Calculated properties

formula; space group; functional; remark; result; observed
Li3MnFe2O6; C2/m; r2SCAN+U; -; "maximum atomic magnetic moment μ_max 3.93 μ_B; magnetization 0.00 T; min(E_non-FM) − E_FM -45 meV per magnetic atom"; -
Li4Fe2Zr2O9; Pmma; r2SCAN+U; -; "maximum atomic magnetic moment μ_max 3.95 μ_B; magnetization 0.00 T; min(E_non-FM) − E_FM -178 meV per magnetic atom"; -
Cs3NiO2(O2)2; P-1; r2SCAN+U; -; "maximum atomic magnetic moment μ_max 0.79 μ_B; magnetization 0.10 T"; -
CsAuUTe3; Cmcm; PBE; -; "maximum atomic magnetic moment μ_max 2.13 μ_B; magnetization 0.00 T; magnitude of the spin polarisation P at the Fermi energy 0.0 %; min(E_non-FM) − E_FM 0.0 meV per magnetic atom"; -
NaFe2F6; P2; r2SCAN+U; -; "maximum atomic magnetic moment μ_max 4.05 μ_B; magnetization 0.00 T; min(E_non-FM) − E_FM -23.8 meV per magnetic atom"; -
MnFe3F12; C2/c; r2SCAN+U; -; "maximum atomic magnetic moment μ_max 4.07 μ_B; magnetization 0.00 T; min(E_non-FM) − E_FM -96 meV per magnetic atom"; -
NaVO2; I41/amd; r2SCAN+U; -; "maximum atomic magnetic moment μ_max 1.54 μ_B; magnetization 0.00 T; min(E_non-FM) − E_FM -19 meV per magnetic atom"; NaVO2 (C2/m): ordered moment = 0.98 μB (powder, for V)
Mn4F15; P1; r2SCAN+U; the magnetic order is undecided; "maximum atomic magnetic moment μ_max 3.19 μ_B; magnetization 0.64 T; min(E_non-FM) − E_FM 0.0 meV per magnetic atom"; -
CrTeI; Imma; r2SCAN+rVV10; -; "maximum atomic magnetic moment μ_max 3.27 μ_B; magnetization 0.40 T; magnitude of the spin polarisation P at the Fermi energy 91 %; min(E_non-FM) − E_FM 29.7 meV per magnetic atom"; -
Li3Fe2P3O8; Pm; r2SCAN+U; -; "maximum atomic magnetic moment μ_max 3.29 μ_B; magnetization 0.00 T; min(E_non-FM) − E_FM -10 meV per magnetic atom"; -
MnFe3CoB5; P21/m; r2SCAN; -; "maximum atomic magnetic moment μ_max 2.13 μ_B; magnetization 0.03 T; magnitude of the spin polarisation P at the Fermi energy 21 %; min(E_non-FM) − E_FM -29.4 meV per magnetic atom"; -
NiAs-type chromium antimonide; -; PBE; -; "maximum atomic magnetic moment μ_max 2.72 μ_B; magnetization 0.00 T; magnitude of the spin polarisation P at the Fermi energy 0.0 %; min(E_non-FM) − E_FM -115 meV per magnetic atom"; ordered moment = 2.7 μB (hexagonal, for Cr, neutron diffraction)
MnFe2CoB4; Pm; r2SCAN; -; "maximum atomic magnetic moment μ_max 2.36 μ_B; magnetization 0.00 T; magnitude of the spin polarisation P at the Fermi energy 0.0 %; min(E_non-FM) − E_FM -31.5 meV per magnetic atom"; -
dimanganese phosphide (Mn2P); Pnma; r2SCAN; the magnetic order is undecided; "maximum atomic magnetic moment μ_max 3.14 μ_B; magnetization 1.65 T; magnitude of the spin polarisation P at the Fermi energy 45 %; min(E_non-FM) − E_FM 4 meV per magnetic atom"; Mn2P (hexagonal, P-62m): ordered moment = 1.68 μB (for Mn, 4.2 K, Mn II site)
Cr11WO18; P3; r2SCAN+U; -; "maximum atomic magnetic moment μ_max 2.44 μ_B; magnetization 0.00 T; min(E_non-FM) − E_FM -64 meV per magnetic atom"; -
Cs2MnO2; I4/mmm; HSE06; -; "maximum atomic magnetic moment μ_max 3.46 μ_B; magnetization 0.00 T"; -
KMnFeF6; F-43m; r2SCAN+rVV10; -; "maximum atomic magnetic moment μ_max 4.09 μ_B; magnetization 0.00 T; min(E_non-FM) − E_FM -205 meV per magnetic atom"; -
vanadium oxydifluoride (VOF2); P4mm; HSE06+D3; -; "maximum atomic magnetic moment μ_max 0.72 μ_B; magnetization 0.00 T; min(E_non-FM) − E_FM -20 meV per magnetic atom"; -
CaFePH; P4/nmm; r2SCAN; -; "maximum atomic magnetic moment μ_max 2.46 μ_B; magnetization 0.00 T; magnitude of the spin polarisation P at the Fermi energy 0.0 %; min(E_non-FM) − E_FM -213 meV per magnetic atom"; -
Ca2Mn2AsF5; I4mm; r2SCAN+U; -; "maximum atomic magnetic moment μ_max 4.00 μ_B; magnetization 0.00 T; min(E_non-FM) − E_FM -140 meV per magnetic atom"; -
Fe5Ti3O12; P1; r2SCAN+U; -; "maximum atomic magnetic moment μ_max 3.92 μ_B; magnetization 0.67 T; min(E_non-FM) − E_FM -68 meV per magnetic atom"; -
GdCrS3; Cmcm; PBE; -; "maximum atomic magnetic moment μ_max 6.86 μ_B; magnetization 0.50 T; min(E_non-FM) − E_FM -7 meV per magnetic atom"; -
CsMnHfAsS2; Cmcm; HSE06; -; "maximum atomic magnetic moment μ_max 4.01 μ_B; magnetization 0.00 T"; -
Mn3Br5; Pm; r2SCAN+U; -; "maximum atomic magnetic moment μ_max 4.60 μ_B; magnetization 0.26 T; min(E_non-FM) − E_FM -103 meV per magnetic atom"; -
GdFeO3-type bismuth nickelate; -; r2SCAN+U; -; "maximum atomic magnetic moment μ_max 1.63 μ_B; magnetization 0.00 T; magnitude of the spin polarisation P at the Fermi energy 0.0 %; min(E_non-FM) − E_FM -72 meV per magnetic atom"; BiNiO3 (P-1): ordered moment = 1.76 μB (for Ni, 5 K, neutron powder diffraction)
Cs4Fe2S5; P-1; r2SCAN+rVV10; -; "maximum atomic magnetic moment μ_max 3.38 μ_B; magnetization 0.00 T; min(E_non-FM) − E_FM -359 meV per magnetic atom"; -
SrMnCrO4; P21/m; r2SCAN; -; "maximum atomic magnetic moment μ_max 3.25 μ_B; magnetization 0.00 T; min(E_non-FM) − E_FM -46.5 meV per magnetic atom"; -
Ba2CaOsO6; Fm-3m; r2SCAN; -; "maximum atomic magnetic moment μ_max 0.90 μ_B; magnetization 0.16 T; magnitude of the spin polarisation P at the Fermi energy 100 %; min(E_non-FM) − E_FM 13 meV per magnetic atom"; -
Ti4TaNb2Hg; I4/mmm; r2SCAN; -; "maximum atomic magnetic moment μ_max 0.26 μ_B; magnetization 0.19 T; magnitude of the spin polarisation P at the Fermi energy 4 %; min(E_non-FM) − E_FM 4 meV per magnetic atom"; -
AgCoF5; C2/c; r2SCAN+rVV10; -; "maximum atomic magnetic moment μ_max 2.95 μ_B; magnetization 0.00 T; min(E_non-FM) − E_FM -33 meV per magnetic atom"; -
CrVO3; P1; r2SCAN+rVV10; -; "maximum atomic magnetic moment μ_max 2.32 μ_B; magnetization 0.24 T; min(E_non-FM) − E_FM -53.2 meV per magnetic atom"; -
Ba3Ca3InBi2; P-62m; PBE; -; "maximum atomic magnetic moment μ_max 0.06 μ_B; magnetization 0.03 T; magnitude of the spin polarisation P at the Fermi energy 85 %; min(E_non-FM) − E_FM 6 meV per magnetic atom"; -